First-principles data

SnSi3 [P3m1], +2.4% uniaxial strain along [1-100] | GGA-PBEsol (remark: without LO-TO splitting) | highest phonon wavenumber at q = 0 (without LO–TO splitting) 454 cm-1
SnTiSr2O6 [I4/m], -1.2% biaxial strain in the (001) plane | optB88-vdW (remark: doubtful) | directionally averaged hole effective mass (harmonic mean) 2.034 m₀
ZrSi7C4Ge4 [P3m1] | PET-OMAD-S (machine-learned potential) | average volume per atom 14.7 Å3/atom
AlInPAs [Pmm2], +1% uniaxial strain along [100] | HSE | calculated minimum direct band gap 1.844 eV
Re2NbTa [P2/m] | GGA-PBE | E_f -0.17 eV/atom
body-centered cubic Ni | rSCAN | mean density of states in a window of roughly ±0.2 eV centred on EF 1.341 states/eV per atom | mean Fermi speed 3.178 10⁵ m/s | spin polarization P close to the Fermi level -78.62 % | largest local magnetic moment (spin contribution) 0.659 μ_B [expt.: Ni (Fm-3m): ordered moment 0.6 μB (for Ni, reduced to saturation at 0 K)]
Si5Ge2CSn2 [Imm2] | LDA | DOS(EF) 0.127 states/eV per atom
FeRuSi4 [P4/mmm] | GGA-PBE | density 5.342 g cm⁻³ | avg. NN distance rNN 2.338 Å | unit-cell edge length a 3.698 Å | unit-cell edge length c 6.119 Å | mean distance between the iron site and the 8 closest atoms 2.306 Å